First-principles data

According to PET-OMat-S (machine-learned potential), β-Ge3N4 (P63/m) has a V/N of 12.7 A^3/atom.
At the DFT-LDA level, Pb2HgSnSe4 (P2/m) shows a density of electronic states g(E) within roughly 0.2 eV on either side of the Fermi level of 0.168 states/eV per atom, a Hill-averaged shear modulus GH of 22.40 GPa, a Young's modulus (Voigt–Reuss–Hill average) of 59.98 GPa, a ν (Hill average) of 0.339, a longitudinal sound velocity vl (polycrystalline) of 3.274 km s⁻¹ and an isotropic aggregate VS of 1.617 km s⁻¹.
According to PET-OMAD-S (machine-learned potential), wurtzstannite copper zinc silicon selenide has a ΔHf of -0.39 eV/atom.
At the r²SCAN level, La3In2 (Immm) (-1.2% biaxial strain in the (010) plane) shows a lattice constant a of 5.264 angstrom, a unit-cell edge length b of 7.507 angstrom, a c-axis lattice parameter of 8.028 angstrom, a mass density of 6.767 g/cc, a ⟨dNN⟩ of 3.134 angstrom and a distance from indium to the closest atom in its first coordination shell of 2.965 angstrom.
According to DSH, ordered In0.5Ga0.5S0.5Te0.5 (Pm) (-1% biaxial strain in the (001) plane) has a theoretical bandgap of 1.30 eV.
According to optB86b-vdW+U, SrEuCu2As2 (P-3m1) (on the lattice of SrCaCu2As2) has a density of electronic states g(E) within roughly 0.2 eV on either side of the Fermi level of 0.100 states/eV per atom, a spin polarization near the Fermi level of 67.13 % and a highest spin magnetic moment among all atomic sites of 6.725 Bohr magnetons.
According to SevenNet-l3i5 (machine-learned potential), CaAl2Ge2O8 (P-3) has a C44 of 28.58 GPa, a maximum zone-centre phonon frequency ω_max of the modelled cell of 1029 1/cm, a ν (Hill average) of 0.309, a longitudinal sound velocity vl (polycrystalline) of 6.439 km s⁻¹, an isotropic aggregate VS of 3.382 km s⁻¹ and a ΘD (elastic) of 465.5 K.
At the rVV10 level, h-boron nitride (+1.5% shear strain between [0001] and [1-100]) shows a frequency of the lowest Γ-point optical mode (negative values denote imaginary frequencies) of 46.48 1/cm.
According to HSE06+D3(BJ), Ca2CdI2Br4 (C2/m) has a reciprocal of the direction-averaged inverse hole effective mass of 0.887 m_0, a Hill-averaged shear modulus GH of 9.61 GPa, a Young's modulus (Voigt–Reuss–Hill average) of 24.56 GPa, a maximum zone-centre phonon frequency ω_max of the modelled cell of 238.8 1/cm, an E_mix (ref. Ca2CdI6 and Ca2CdBr6, both C2/m) of 6.945 meV/atom and a ν (Hill average) of 0.277.
At the r²SCAN level, TaRuIrRh (Pmmm) (on the lattice of TaRuIrCo) shows a density of electronic states g(E) within roughly 0.2 eV on either side of the Fermi level of 0.642 states/eV per atom, a mean Fermi velocity ⟨vF⟩ of 5.374 10⁵ m/s, a Drude plasma energy ħω_p averaged over directions of 6.483 eV and a direction-averaged ρλ of 7.568 10⁻¹⁶ Ω m².
At the HISS level, In2Al4N3As3 (P3m1) shows a V/N of 17.6 A^3/atom.
At the r²SCAN level, alpha-magnesium sesquicarbide (-1.2% biaxial strain in the (001) plane) shows an elastic strain energy of 2.320 meV/atom and a half-trace of the in-plane stress tensor (compression negative) of -2.478 GPa.
According to PBEsol+SOC, CsFeF6 (R-3m) (remark: doubtful) has a reciprocal of the direction-averaged inverse hole effective mass of 6.186 m_0.
According to HSE, ordered Cs1.5Rb0.5Te (P-4m2) (+1.5% biaxial strain in the (001) plane, other dimensions held) has a theoretical direct band gap of 2.526 eV, an elastic strain energy of 1.991 meV/atom and a half-trace of the in-plane stress tensor (compression negative) of 0.357 GPa.
At the PET-OMAD-S (machine-learned potential) level, BaMgTe2 (P4/mmm) (remark: doubtful: the cell and its end members may not have kept one structure) shows an E_mix (ref. BaTe and MgTe, both Fm-3m) of 223.1 meV/atom.
According to GGA-PBEsol, Co3CuAl4 (P4/mmm) has a frequency of the lowest Γ-point optical mode (negative values denote imaginary frequencies) of 119.0 1/cm.
At the GGA-PBEsol level, GaB2P3 (P3m1) shows a V/N of 14.1 A^3/atom.
At the TM level, delta-AuSn (P63/mmc) (+3% uniaxial strain along [1-100]) shows a V/N of 22.4 A^3/atom. Experimentally, unstrained AuSn (P63/mmc) has a volume of 22.35 Å³/atom (diffraction).
According to GGA-PBEsol, Sc2CoAl8 (P4/mmm) has a theoretical bandgap of 0.00 eV.
According to r2SCAN+rVV10, FePt2Ni (P4/mmm) (-0.75% uniaxial strain along [001]) has a total magnetic moment per atom of 1.29 μB per atom.
At the HSE level, ScSeCl (F-43m) shows a strong-absorption onset (α = 10 μm⁻¹) of 3.312 eV, a 589 nm reflectivity of 21.37 %, a refractive index at 589 nm of 2.719, an imaginary refractive index (589 nm) of 0.000, a refractive index at 193 nm of 1.269 and an imaginary refractive index (193 nm) of 1.073.
At the HSE level, MnAlSn (Pnma) shows a theoretical direct band gap of 1.909 eV.
At the GGA-PBEsol level, zinc hexafluorosilicate (R-3) shows a theoretical bandgap of 5.81 eV.
According to GGA-PBEsol, TiZrTaS6 (P3m1) has a theoretical bandgap of 0.00 eV.